Calculated properties

[PBE+D3] rhombohedral AsBGaSb (space group R3m) (remark: without LO-TO splitting): ω_max(Γ) = 597 cm⁻¹
[SevenNet-0 (machine-learned potential)] orthorhombic PtSi (space group Pnma), -1% (001) biaxial strain: elastic strain energy = 1.064 meV atom⁻¹, average in-plane stress (tensile positive) = -1.127 GPa
[Tersoff (force field)] wurtzite Si0.5Ge0.5, (0001) in-plane biaxial strain of +3.6%, no out-of-plane cell relaxation (remark: without LO-TO splitting): ω_max(Γ) = 418 cm⁻¹ [lab value: Si0.5Ge0.5 (diamond-type random alloy, Fd-3m): highest zone-centre phonon = 490 cm⁻¹ (film, 300 K, Raman scattering)]
[GGA-PBEsol] tetragonal CoNi6Pt (space group P4/mmm): volume per atom = 11.0 Å³ per atom
[GGA-PBEsol] tetragonal O4TaY (space group P-4m2), pressure: 5 GPa: lattice parameter a = 3.525 Å, c = 5.272 Å, ρ_calc = 8.463 g/cm³, average nearest-neighbor distance ⟨dNN⟩ = 2.088 Å, shortest center-to-vertex distance in the O coordination polyhedron = 2.014 Å, longest O–X distance (X = first-shell neighbor) = 2.526 Å [lab value: O4TaY (phase not stated) at ambient pressure: density = 7.5 g/cm³ (Nb-activated phosphor)]
[WC] tetragonal ordered Sn0.5Si0.5O2 (space group I-4), +1% (110) biaxial strain (remark: doubtful): hole effective mass (harmonic mean over directions) = 4.829 m0
[PET-MAD-S 1.6 (machine-learned potential)] tetragonal MgO (space group P4_2/mnm): softest optical mode frequency at q = 0 (negative if unstable) = 109.0 cm⁻¹
[GGA-PBE] trigonal O2Sn (space group P3_121): structural energy difference relative to the P3221 form = 0.00 meV atom⁻¹
[revTPSS] tetragonal Pb4Se5Sn (space group I4/mmm) (remark: doubtful: the gap is so narrow that the bands may be crossed or inverted): calculated lowest direct bandgap = 0.024 eV
[GGA-PBEsol] cubic Tl (space group Im-3m): volume per atom = 28.3 Å³ per atom [lab value: volume = 29.25 Å³/atom (diffraction)]
[SCAN] AgAlO2 (space group P63/mmc): calculated lowest direct bandgap = 3.137 eV
[PBE+D3(BJ)] cubic GaLiMg2 (space group Fm-3m): density of states within about 0.2 eV of the Fermi energy = 0.256 states/eV per atom, average Fermi velocity = 6.607 10⁵ m/s
[GLLB-SC] trigonal HgMg5S6 (space group P3m1): me* = 0.34 m0
[LDA+U] CrAlO2Cl2 (space group Pmm2), +3% uniaxial strain along [010]: calculated electronic band gap = 1.91 eV
[GGA-PBE] trigonal CN3Ti3W (space group P3m1), +0.5% uniaxial strain parallel to [11-20]: lattice parameter a = 2.932 Å, c = 10.96 Å, ρ_calc = 7.741 g/cm³, average nearest-neighbor distance ⟨dNN⟩ = 2.135 Å, shortest center-to-vertex distance in the C coordination polyhedron = 2.107 Å, longest C–X distance (X = first-shell neighbor) = 2.189 Å
[PET-OMat-S (machine-learned potential)] hexagonal MgY (space group P-6m2): compression modulus = 36 GPa [lab value: MgY (Pm-3m): bulk modulus = 42 GPa (Voigt average from measured stiffnesses)]
[DFT-LDA] Os (space group P63/mmc), +2% biaxial strain in the (11-20) plane: calculated electronic band gap = 0.00 eV [lab value: unstrained Os (P63/mmc): band gap = 0 eV (a metal, no gap)]
[r²SCAN] orthorhombic Co2FePt (space group Pmm2): density of states within about 0.2 eV of the Fermi energy = 0.736 states/eV per atom, spin polarisation in the vicinity of the Fermi level = -63.26 %, largest on-site spin moment = 2.982 μ_B
[GGA-PBEsol] rhombohedral As2B4NP (space group R3m): E_form = -0.01 eV/atom
[GGA-PBEsol] orthorhombic AgAu2 (space group Immm), -1.5% (001) biaxial strain: density of states within about 0.2 eV of the Fermi energy = 0.266 states/eV per atom, average Fermi velocity = 12.09 10⁵ m/s, elastic strain energy = 4.911 meV atom⁻¹, average in-plane stress (tensile positive) = -2.900 GPa
[rigid-ion Morse (force field)] trigonal ordered Mg0.5Zn0.5O (space group P3m1), +0.8% (0001) biaxial strain: elastic strain energy = 0.661 meV atom⁻¹, average in-plane stress (tensile positive) = 1.092 GPa
[PET-OMAD-S (machine-learned potential)] trigonal N2TaW (space group P3m1), -1.6% (0001) biaxial strain: elastic strain energy = 6.885 meV atom⁻¹, average in-plane stress (tensile positive) = -5.567 GPa
[GGA-PBE] tetragonal FeMnNi2 (space group I-4m2): lattice parameter a = 3.553 Å, c = 7.484 Å, ρ_calc = 8.023 g/cm³, average nearest-neighbor distance ⟨dNN⟩ = 2.512 Å
[GGA-PBE] trigonal As2MnO6 (space group P-31m): E_form = -1.28 eV/atom